When Se_Br in ThPo2Br2 [C2/m, #12] (1 in 12) is calculated with GGA-PBEsol, the lattice constant a is 7.205 Å, the lattice constant b is 14.47 Å, the lattice constant c is 7.389 Å, the mean distance from the doped site to its 2 nearest neighbours is 2.762 Å and the change in volume per atom is -0.584 %.

When Ca5Mg3C16 [Fmmm] is calculated with PET-OMAD-S (machine-learned potential), the highest zone-centre vibration of the computed cell is 1970 cm⁻¹.

When a neutral Au vacancy (2-fold site) in AuTeH [P-1] (36-atom cell) is calculated with rVV10, the density of states within about 0.4 eV of the Fermi level is 0.170 states/eV per atom.

We ran r²SCAN on plutonium ditelluride [P4/nmm, #129] and found that its net moment is 1.69 μB per atom.

When AlY6Te2 [P-62m, #189] is calculated with HSE, the computed band gap is 0.00 eV.

We ran r²SCAN on yttrium fluoride [P-3c1, #165] and found that its volume is 11.5 Å³ per atom. As measured, YF3 (Pnma) has a volume of 11.96 Å³/atom (diffraction).

When Mo8Ti [I4/mmm, #139] is calculated with r²SCAN+SOC, the density of states within about 0.2 eV of the Fermi level is 0.492 states/eV per atom.

We ran rVV10 on P_S (next to 2 Ta and 1 Zr) in ZrTaS4 [P2/m, #10] (1 in 16) (remark: doubtful: the average over energy may be far from the value at the Fermi level itself, and can even change the other way) and found that its density of states within about 0.4 eV of the Fermi level is 0.375 states/eV per atom.

We ran rVV10 on a two-dimensional crystal of Zr3Hf2Se10 [C2/m, #12] (2 layers) and found that its ionization potential is 5.69 eV.

We ran HSE on Cl_Se (next to 1 In and 2 Sb) in InBa2SbSe5 [P21, #4] (1 in 20) (remark: doubtful: the cells may differ in a second way, such as a distortion that only some of them made, so their differences needn't come from the stated change) and found that its computed widest gap near the Fermi level is 1.251 eV and its computed gap between filled and empty levels is 0.000 eV. Measurements on undoped InBa2SbSe5 (orthorhombic) find a band gap of 1.92 eV.

We ran HSE on a (110) thin film of MnTa (about 13 Å thick, with Co for the outermost Mn) and found that its computed band gap is 0.00 eV.

We ran r²SCAN+rVV10 on Ni substituting for Rh in Rh [Fm-3m] (1 in 27) and found that its substitution energy is 0.37 eV.

We ran r²SCAN on a neutral Cd vacancy (site 1 of 2) in MgCd2Zn5O8 [Pm] (32-atom cell) and found that its net spin moment of the cell is 1.942 μB and its largest spin moment on one atom is 0.496 μB.

We ran HSE12s on Zr_Sc (site 2 of 2) in In3Sc4Mg [Pmma, #51] (1 in 16) and found that its density of states within about 0.4 eV of the Fermi level is 0.570 states/eV per atom.

We ran GGA-PBEsol on a (11-20) slab of Zn3MgSe3Te [R3m, #160] (6.2 Å film) and found that its surface energy is 0.41 J/m².

We ran HSE on a (001) slab of Pt4La3Ge2 [C2/m, #12] (16.5 Å film) and found that its work function is 3.59 eV.